Simulation summary

Q: What does DFT-r2SCAN give for RbAg2RhF6 (space group R-3)?
A: The a is 6.276 Å, the length of lattice vector c is 14.52 Å, the ρ is 5.213 g cm⁻³, the mean nearest-neighbor separation is 2.133 Å, the shortest Ag–X distance (X in the first shell) is 2.337 Å and the longest Ag bond length in the first coordination shell is 2.337 Å.

Q: What does DFT-PBEsol give for GaAl6P4As3 (space group R3m) (+2% biaxial strain in the (11-20) plane)?
A: The lowest ω<sub>opt</sub>(Γ) (< 0 if imaginary) is 43.89 cm^-1.

Q: What does DFT-r2SCAN give for BaCa<sub>2</sub>Sr<sub>3</sub>F<sub>6</sub> (space group C2/m)?
A: The formation energy from the elements is -3.01 eV per atom.

Task: estimate the PET-OMAD-S (machine-learned potential) result for BaSrAg<sub>4</sub>S<sub>4</sub> (space group C2/m).
Answer: transverse sound velocity v<sub>t</sub> of the polycrystalline aggregate 1.855 km/s and elastic Debye temperature θ<sub>D</sub> 221.1 K

Q: What does vdW-DF3-opt1 give for PdAg2Br6 (space group P-31m)?
A: The formation energy from the elements is -0.52 eV per atom.

Q: What does DFT-PBEsol give for BaAlGaPo<sub>4</sub> (space group I222) (remark: doubtful: the gap is so narrow that the bands may be crossed or inverted)?
A: The calculated band-gap energy is 0.08 eV.

Task: estimate the PET-OMAD-S (machine-learned potential) result for AgAlSeTe (space group I212121).
Answer: mean atomic volume 26.9 Å³ per atom

Q: What does DFT-HSE06 give for BaSrZnP2 (space group No. 36)?
A: The calculated band-gap energy is 1.33 eV.

Task: estimate the SevenNet-0 (machine-learned potential) result for Zr<sub>2</sub>IrNi<sub>3</sub> (space group R-3m).
Answer: bulk modulus K 182 GPa

Task: estimate the vdW-DF3-opt1 result for Ru<sub>2</sub>ZnAl<sub>3</sub> (space group Cmmm).
Answer: N(E) within ~0.2 eV of E<sub>F</sub> 0.359 states/eV per atom

Task: estimate the rVV10 result for Hg<sub>4</sub>Br<sub>3</sub>Cl<sub>3</sub>I<sub>2</sub> (space group Fmm2).
Answer: CBM effective mass 0.18 m_e

Q: What does r2SCAN+rVV10 give for Ag<sub>2</sub>GeTe<sub>2</sub>S (space group Cmc2<sub>1</sub>)?
A: The formation energy from the elements is -0.11 eV per atom.

Q: What does GFN1-xTB (tight binding) give for InAl3BAs5 (space group R3m)?
A: The mean atomic volume is 20.7 Å³ per atom.

Q: What does r2SCAN+D3(BJ)-ATM give for Fr2LuAgBr6 (space group Fm-3m) (+0.75% uniaxial strain along [110])?
A: The elastic strain energy is 0.167 meV per atom and the uniaxial tensile stress (negative in compression) is 0.205 GPa.

Task: estimate the DFT-PBEsol result for SrPd2SiAs (space group I4mm).
Answer: ρλ perpendicular to the c-axis 17.50 10⁻¹⁶ Ω m², product of resistivity and electron mean free path along the c direction 10.20 10⁻¹⁶ Ω m², ν<sub>H</sub> 0.313, polycrystalline longitudinal elastic wave velocity v<sub>l</sub> 4.721 km/s, transverse sound velocity v<sub>t</sub> of the polycrystalline aggregate 2.465 km/s and elastic Debye temperature θ<sub>D</sub> 310.3 K

Task: estimate the TM result for CsNaSn<sub>2</sub>O<sub>3</sub> (space group C2) (remark: doubtful: it includes the strain energy of another functional's geometry).
Answer: formation energy from the elements -1.45 eV per atom

Task: estimate the DFT-PBEsol result for Ba<sub>2</sub>SrCa (space group Cmmm) (remark: without LO-TO splitting).
Answer: highest optical phonon frequency at Γ 117 cm^-1

Experiment gives unstrained ScN (Fm-3m) a band gap of 0.9 eV.
Task: estimate the HSEsol result for rock-salt ScN (space group Fm-3m) (+3% uniaxial strain along [111]).
Answer: calculated band-gap energy 0.71 eV

Task: estimate the DFT (LDA) result for Ca<sub>8</sub>Pd<sub>3</sub>Au (space group P422).
Answer: mean atomic volume 25.4 Å³ per atom

Q: What does DFT-r2SCAN give for NaZnTeH (space group R-3m)?
A: The calculated band-gap energy is 2.58 eV.

Q: What does DFT (LDA) give for La<sub>2</sub>Zr<sub>2</sub>O<sub>5</sub>Te<sub>2</sub> (space group I4/mmm) (at 9 GPa)?
A: The calculated minimum direct energy gap is 0.435 eV.

Task: estimate the DFT-PBEsol result for InGaZnO<sub>4</sub> (IGZO) (space group R3m).
Answer: lowest ω<sub>opt</sub>(Γ) (< 0 if imaginary) 86.69 cm^-1, mean κ<sub>lat</sub> (T = 300 K) 20.73 W/m·K, 300 K lattice thermal conductivity (LTC) transverse to the c axis 22.89 W/m·K, phonon thermal conductivity along the c-axis at 300 K 16.41 W/m·K and average lattice thermal conductivity of the isotopically pure crystal at 300 K 21.14 W/m·K

Task: estimate the PBEsol+DMFT result for ScMnNiPt (space group F-43m).
Answer: largest lasting magnetic moment of any d shell in the paramagnetic regime 3.821 μ_B and largest unscreened (instantaneous) d-shell local moment 3.924 μ_B

Q: What does DFT-r2SCAN give for Sn<sub>2</sub>PbSiO<sub>8</sub> (space group C2/m) (remark: without LO-TO splitting)?
A: The highest optical phonon frequency at Γ is 782 cm^-1.

Task: estimate the DFT-PBEsol result for Cs2Bi2O5 (space group P1) (-0.75% uniaxial strain along [100]).
Answer: lowest ω<sub>opt</sub>(Γ) (< 0 if imaginary) 37.85 cm^-1, mean electronic dielectric constant ε<sub>∞</sub> 4.555 and mean long-wavelength refractive index 2.134

Task: estimate the DFT (LDA) result for Ba2SrSnO (space group P4/mmm) (remark: doubtful: the cell and its end members may not have kept one structure).
Answer: Ba<sub>3</sub>SnO–Sr<sub>3</sub>SnO mixing energy (Pm-3m endmembers as reference) 21.28 meV per atom

Experimentally, CuWO4 (P-1) has a highest zone-centre phonon of 905.9 cm⁻¹ (single crystal, Raman scattering).
Task: estimate the DFT-PBEsol result for triclinic copper tungstate (remark: not the ground state; without LO-TO splitting).
Answer: highest optical phonon frequency at Γ 867 cm^-1

Q: What does WC give for Al<sub>2</sub>InP<sub>3</sub> (space group P6<sub>3</sub>22)?
A: The N(E) within ~0.4 eV of E<sub>F</sub> is 0.314 states/eV per atom.

Q: What does DFT-HSE06 give for Pd<sub>2</sub>Al (space group C2/m) (remark: without LO-TO splitting)?
A: The highest optical phonon frequency at Γ is 383 cm^-1.

Task: estimate the Tersoff (force field) result for GeSi5 (space group I-4m2) (-2.4% uniaxial strain along [001], other dimensions held).
Answer: elastic strain energy 5.290 meV per atom and uniaxial tensile stress (negative in compression) -3.494 GPa

Task: estimate the rev-vdW-DF2 result for HfZr<sub>3</sub>Pd<sub>2</sub> (space group P4mm) (remark: doubtful: it includes the strain energy of another functional's geometry).
Answer: formation energy from the elements -0.51 eV per atom

Q: What does HSE12s give for ScCu4Ga (space group F-43m)?
A: The mean atomic volume is 14.1 Å³ per atom.